Calculated properties

r2SCAN+D4 gives a two-dimensional crystal of 4H-CdBr2 (2L) (remark: doubtful) a hole mass (harmonic mean over directions) of 0.999 m_e.
DFT (PBEsol) predicts that the orthorhombic manganese boride MnB4(010) surface (space group Pnnm, no. 58) (16.0 Å thick layer) has a work function of 5.90 eV.
hybrid DFT (HSE06) predicts that the tetragonal HoAsO4(110) surface (space group I41/amd, no. 141) (5.0 Å thick layer) has a calculated band gap of 5.32 eV.
hybrid DFT (HSE06) predicts that Hf2Zr4Pt3AuNi2Al6 (space group Cm) has a formation energy of -0.95 eV per atom.
PET-OMat-S (machine-learned potential) predicts that Sc3CAs (space group Cmcm) (remark: without LO-TO splitting) has a highest zone-center phonon frequency of 515 cm⁻¹.
DFT (r2SCAN) gives monoclinic ordered Ta0.25Nb0.75P (space group Cm, no. 8) a lattice constant a of 11.92 Å, a lattice constant b of 3.330 Å and a lattice constant c of 6.671 Å.
DFT (PBEsol) predicts that Na incorporated on the Mo sublattice in wolframite-type MgMoO4 (substituted fraction x = 1/4) has a net spin moment of the cell of 3 μB and a largest spin moment on one atom of 0.798 μB.
DFT (r2SCAN) gives In4AlSb5 (space group I-4m2) a calculated smallest direct gap of 0.373 eV.
hybrid DFT (HSE06) predicts that the cubic francium nickel chloride Fr2NiCl6(110) surface (space group Fm-3m, no. 225) (7.3 Å thick layer) has a calculated smallest direct gap of 2.239 eV.
hybrid DFT (HSE06) predicts that the tetragonal intermetallic TiPt7(100) surface (space group I4/mmm, no. 139) (3.9 Å thick layer) has a work function of 5.37 eV.
DFT-LDA predicts that trigonal Nb2MoSe2Te4 (space group P3m1, no. 156) (remark: doubtful: it includes the strain energy of another functional's geometry) has a formation energy of -0.41 eV per atom.
DFT (PBEsol) gives O incorporated on the S sublattice in monoclinic Ag3SbS2Se2 (space group C2, no. 5) (substituted fraction x = 1/8) a calculated widest gap near the Fermi level of 0.282 eV and a calculated gap between filled and empty levels of 0.178 eV.
DFT-LDA predicts that In incorporated on the Si sublattice in monoclinic Cd4SiSe6 (space group Cc, no. 9) (substituted fraction x = 1/4) (remark: doubtful: it includes the strain energy of another functional's geometry) has a substitution energy of 1.56 eV.
rSCAN predicts that a neutral Cd-site vacancy (site 4 of 4) in monoclinic magnesium cadmium sulfide MgCd2S3 (space group Cm, no. 8) (pure-element reservoirs, 36-atom supercell) (remark: doubtful: it includes the strain energy of another functional's geometry) has a formation energy of 4.74 eV.
r2SCAN+SOC gives the (11-20) surface of Sc2Zr3Zn2 (space group R3m) (11.9 Å film) (remark: doubtful: it includes the strain energy of another functional's geometry) a surface energy of 1.55 J/m².
DFT-LDA predicts that CrMnRu2 (space group C2/m) has a calculated band gap of 0.00 eV.
DFT (r2SCAN) gives the tetragonal intermetallic Ti4MoNi(110) surface (space group P4/mmm, no. 123) (6.6 Å thick layer) a mean distance to the nearest neighbour of 2.558 Å, a distance between the film's outermost nuclei of 4.474 Å and a shortest distance between two atoms of 2.457 Å.
DFT-LDA gives rhombohedral ordered MgAl1.5Ga0.5O4 (space group R-3m, no. 166) (remark: doubtful: it includes the strain energy of another functional's geometry) an energy of mixing from MgAl2O4 and MgGa2O4 in the Fd-3m structure of 5.571 meV/atom.
DFT (r2SCAN) gives a neutral Mg interstitial in Mg2Cd4S5Se (space group Cm) (36-atom cell) (remark: doubtful) a net spin moment of the cell of 0.249 μB and a largest spin moment on one atom of 0.072 μB.
DFT (PBEsol) gives Hf substituting for Ti in TiV (space group P4/nmm) (1 in 16) a density of states within about 0.4 eV of the Fermi level of 1.545 states/eV per atom.
DFT (r2SCAN) gives the monoclinic yttrium scandium nitride YSc2N3(100) surface (space group P21/m, no. 11) (16.9 Å thick layer) an ionization potential of 3.10 eV.
hybrid DFT (HSE06) gives cubic intermetallic ScZrRuIr (space group F-43m, no. 216) a density of states within about 0.4 eV of the Fermi level of 0.181 states/eV per atom.
r2SCAN+D3(BJ) predicts that W3SeS4Te (space group Cm) has a calculated band gap of 0.94 eV.
Experiment gives undoped NiMoO4 (C2/m) a band gap of 2.2 eV. r2SCAN+rVV10 predicts that W incorporated on the Mo sublattice (site 1 of 2) in alpha-NiMoO4 (12.5% W doping) has a calculated widest gap near the Fermi level of 2.278 eV and a calculated gap between filled and empty levels of 2.278 eV.
DFT (PBEsol) gives a neutral Ga antisite on the P site in tetragonal iron gallium phosphide Fe5GaP (space group P4/mmm, no. 123) (supercell size: 28 atoms) a mean outward shift of the defect site's first shell of neighbours of 0.087 Å and a largest shift of a host atom of 0.087 Å.
DFT (PBEsol) gives the orthorhombic zirconium platinum nitride Zr3PtN(110) surface (space group Cmcm, no. 63) (6.4 Å thick layer) a density of states within about 0.2 eV of the Fermi level of 0.684 states/eV per atom.
When YTaN2O (alloy, Pnma) is measured, the band gap is 2.1 eV (diffuse reflectance). HISS+SOC predicts that orthorhombic YTaN2O (space group Pnma, no. 62) has a calculated smallest direct gap of 2.535 eV.
MACE-MPA-0 (machine-learned potential) predicts that trigonal Ti8Si2C3N3 (space group P-3m1, no. 164) has an elastic constant C44 of 163.6 GPa and a Poisson's ratio (Hill average) of 0.217.
DFT (r2SCAN) predicts that orthorhombic ordered InP0.5As0.5 (space group Pmn21, no. 31) has a lattice constant a of 4.249 Å, a lattice constant b of 17.07 Å and a lattice constant c of 5.976 Å.
SevenNet-l3i5 (machine-learned potential) predicts that the tetragonal intermetallic ZrNbGa(100) surface (space group P4/nmm, no. 129) (5.7 Å thick layer) has a surface energy of 1.74 J/m².
WC gives tetragonal intermetallic ScAuAg (space group P4/nmm, no. 129) a calculated band gap of 0.00 eV.
DFT-LDA predicts that tetragonal ordered Cd0.25Zn0.75Se (space group I-42m, no. 121) has a formation energy of -0.63 eV per atom.